Within PET-OMAD-S (machine-learned potential), cubic strontium fluoride is found to have a volume per atom of 16 Å^3/atom. When SrF2 (Fm-3m) is measured, the volume is 15.54 Å³/atom (diffraction).
Within rev-vdW-DF2, the cadmium lead oxide CdPbO2 (space group P4mm) is found to have a volume per atom of 18 Å^3/atom.
the rubidium zinc arsenide RbZn4As3 (space group P4/mmm) (-0.75% biaxial strain parallel to (001)) was studied in DFT-r2SCAN, where its volume per atom equals 22 Å^3/atom. Measurements on unstrained RbZn4As3 (P4/mmm) find a volume of 22.52 Å³/atom (200 K, diffraction).
Within DFT-PBEsol, β-K2SO4-type barium orthosilicate (at 2 GPa) is found to have a volume per atom of 15 Å^3/atom. When Ba2SiO4 (Pnma) at ambient pressure is measured, the volume is 15.84 Å³/atom (diffraction).
tetragonal TaRu (P4/mmm before relaxation) was studied in DFT-PBEsol, where its volume per atom equals 15 Å^3/atom. Experimentally, it has a volume of 15.96 Å³/atom (diffraction).
GeSi5N8 (space group Pm) was studied in SevenNet-0+D3(BJ) (machine-learned potential), where its volume per atom equals 11 Å^3/atom.
Within DFT-PBEsol, AlBSb2 (space group R3m) (+2.25% biaxial strain in the (0001) plane) is found to have a volume per atom of 24 Å^3/atom.
Ge3Si (space group P-3m1) was studied in RPBE, where its volume per atom equals 24 Å^3/atom.
Within PET-OMat-S (machine-learned potential), intermetallic FeMnPdNi (space group Pmmm) (uniaxial strain ε = +2% along [010]) is found to have a volume per atom of 13 Å^3/atom.
Bi2Se (space group P-3m1) was studied in PBE+D3(BJ), where its volume per atom equals 30 Å^3/atom.
Within MACE-MPA-0 (machine-learned potential), HfSi2N4 (space group P21/m) is found to have a volume per atom of 12 Å^3/atom.
Within DFT-PBE, SnGeSi2O8 (space group P3) (+2.4% biaxial strain parallel to (0001)) is found to have a volume per atom of 19 Å^3/atom.
the tantalum tungsten carbide Ta3WC4 (space group P-1) (ordered C2/m structure with 42% unlike-atom pairs) was studied in PET-MAD-S 1.6 (machine-learned potential), where its volume per atom equals 11 Å^3/atom.
Within DFT-PBE, niobium carbide (space group P63/mmc) is found to have a volume per atom of 11 Å^3/atom. As measured, NbC (Fm-3m) has a volume of 11.16 Å³/atom (diffraction).
Within MACE-MPA-0 (machine-learned potential), the zirconium tantalum titanium silicide ZrTa2TiSi4 (space group Pmm2) (uniaxial strain ε = +1.5% along [010]) is found to have a volume per atom of 16 Å^3/atom.
Within MACE-MPA-0 (machine-learned potential), Cr6GaPb (space group Pm-3) is found to have a volume per atom of 13 Å^3/atom.
ThOs2B2 (space group Fddd) (+1% biaxial strain in the (010) plane) was studied in DFT-PBEsol, where its volume per atom equals 15 Å^3/atom.
zincblende zinc selenide was studied in PET-MAD-S 1.6+D3(BJ) (machine-learned potential), where its volume per atom equals 22 Å^3/atom. As measured, ZnSe (F-43m) has a volume of 22.76 Å³/atom (diffraction).
the gallium aluminum nitride Ga3AlN4 (space group C2/m) was studied in MACE-MPA-0 (machine-learned potential), where its volume per atom equals 9 Å^3/atom.
the aluminum vanadium oxide AlV2O4 (space group Fd-3m) (initial space group Fd-3m) was studied in MACE-MPA-0 (machine-learned potential), where its volume per atom equals 11 Å^3/atom. In experiments on it, the volume is 9.82 Å³/atom (diffraction).
Within PBEsol+D3(BJ), CuAu-ordered GaAlN2 is found to have a volume per atom of 11 Å^3/atom.
Within DFT-PBE, Lu3NTe3 (space group P-62m) is found to have a volume per atom of 27 Å^3/atom.
Within MS2, CaF2-type PtGa2 is found to have a volume per atom of 17 Å^3/atom. Experimentally, it has a volume of 17.21 Å³/atom (diffraction).
Within PET-OMAD-S+D3(BJ) (machine-learned potential), NbOCl3 (space group P42/mnm) (-3.6% biaxial strain in the (001) plane) is found to have a volume per atom of 20 Å^3/atom. Experimentally, unstrained NbOCl3 (P42/mnm) has a volume of 23.40 Å³/atom (diffraction).
niobium dioxide (space group C2/m) was studied in MACE-MPA-0 (machine-learned potential), where its volume per atom equals 14 Å^3/atom. In the lab, NbO2 (I41/a) shows a volume of 11.71 Å³/atom (diffraction).
PbSi7C8 (space group P3m1) was studied in PET-OMat-S (machine-learned potential), where its volume per atom equals 11 Å^3/atom.
the indium aluminum nitride InAlN2 (space group Cm) (uniaxial strain ε = +2.4% along [010]) was studied in PET-OMAD-S+D3(BJ) (machine-learned potential), where its volume per atom equals 13 Å^3/atom.
spinel germanium nitride (uniaxial strain ε = +1.5% along [001]) was studied in PET-OMAD-S (machine-learned potential), where its volume per atom equals 10 Å^3/atom.
Within DFT-PBE, Mn16HgAl12 (space group I-43m) is found to have a volume per atom of 14 Å^3/atom.
intermetallic Pd2AgAu (space group Fm-3m) was studied in DFT-PBEsol, where its volume per atom equals 16 Å^3/atom.
Within PET-OMat-S+D3(BJ) (machine-learned potential), W2Mo2S5Te3 (space group Cm) (+1.5% biaxial strain parallel to (010)) is found to have a volume per atom of 21 Å^3/atom.
CdZn2S2Te (space group P3m1) (+0.5% biaxial strain parallel to (11-20)) was studied in PET-OMat-S (machine-learned potential), where its volume per atom equals 25 Å^3/atom.